Computed values

PBE+D3(BJ) predicts that Hg substituting for Ga in In3GaSe4 [P3m1] (1 in 4) has an a-axis length of 3.996 Å, a cell length c of 16.47 Å, a ⟨dNN⟩ (dopant site, 4-fold coordination) of 2.717 Å and a change in cell volume per atom of 0.441 %.
Measurements on CoGe (P213) find a = 4.637 Å (cubic B20 (FeSi type), powder, earlier published value). Measurements on CoGe (Ni3Sn4 type, C2/m) find a density of 8.24 g/cm³ (pycnometric). PBEsol predicts that B20 cobalt monogermanide [P2_13, #198] has an a-axis length of 4.575 Å, a crystal density of 9.123 g/cm³, a ⟨dNN⟩ of 2.365 Å and a smallest interatomic separation of 2.365 Å.
PBEsol gives CuPt-ordered GaInSb2 an a-axis length of 4.465 Å, a cell length c of 21.94 Å, a crystal density of 5.628 g/cm³, a ⟨dNN⟩ of 2.693 Å and a smallest interatomic separation of 2.646 Å.
PBEsol predicts that a substitutional Bi impurity at the Ge site in rutile germanium oxide [P4_2/mnm, #136] (1 in 8) has an a-axis length of 4.532 Å, a cell length c of 2.969 Å, a ⟨dNN⟩ (dopant site, 6-fold coordination) of 2.133 Å and a change in cell volume per atom of 7.840 %.
As measured, OsTi (Pm-3m) has a = 3.077 Å (B2). PBEsol gives B2 OsTi [Pm-3m, #221] an a-axis length of 3.061 Å, a crystal density of 13.79 g/cm³, a ⟨dNN⟩ of 2.651 Å and a smallest interatomic separation of 2.651 Å.
Experiment gives SbI3Cl8 (P-1) a = 7.09 Å (single crystal, single-crystal X-ray diffraction, on the paper's own axes). PBE+D3(BJ) gives SbI3Cl8 [P-1, #2] an a-axis length of 7.082 Å, a b-axis length of 7.108 Å, a cell length c of 7.679 Å, a crystal density of 3.437 g/cm³, a ⟨dNN⟩ of 2.450 Å and a nearest-neighbor distance averaged over Cl atoms of 2.414 Å.
PBE predicts that a substitutional Ge impurity at the Ga site (site 3 of 5) in Ga5PSb4 [R3m, #160] (6.67% Ge) has an a-axis length of 4.319 Å, a cell length c of 52.77 Å, a ⟨dNN⟩ (dopant site, 4-fold coordination) of 2.709 Å and a change in cell volume per atom of 0.910 %.
PBE+D3(BJ) predicts that MoWO4 [Cm, #8] has an a-axis length of 10.09 Å, a b-axis length of 2.824 Å, a cell length c of 4.892 Å, a crystal density of 8.296 g/cm³, a ⟨dNN⟩ of 2.035 Å and a cell angle beta (conventional cell) of 99.31 deg.
PBEsol gives a substitutional Sb impurity at the Te site (site 4 of 6) in Zn3CdMg2Te6 [P3m1, #156] (16.7% Sb) an a-axis length of 4.396 Å, a cell length c of 21.93 Å, a ⟨dNN⟩ (dopant site, 4-fold coordination) of 2.648 Å and a change in cell volume per atom of -0.494 %.
PBEsol predicts that a substitutional Zr impurity at the Nb site in niobium monoarsenide [I4_1md, #109] (1 in 18) has an a-axis length of 3.443 Å, a cell length c of 11.67 Å, a ⟨dNN⟩ (dopant site, 6-fold coordination) of 2.654 Å and a change in cell volume per atom of 0.824 %.
PBE predicts that Mg2PCl [P3m1, #156] has an a-axis length of 3.951 Å, a cell length c of 6.514 Å, a crystal density of 2.169 g/cm³, a ⟨dNN⟩ of 2.514 Å and a smallest interatomic separation of 2.456 Å.
rev-vdW-DF2 gives a substitutional In impurity at the Mo site (site 1 of 4) in Mo4Se3Te5 [P3m1, #156] (1 in 12) an a-axis length of 3.482 Å, a cell length c of 27.37 Å, a ⟨dNN⟩ (dopant site, 6-fold coordination) of 2.880 Å and a change in cell volume per atom of 2.059 %.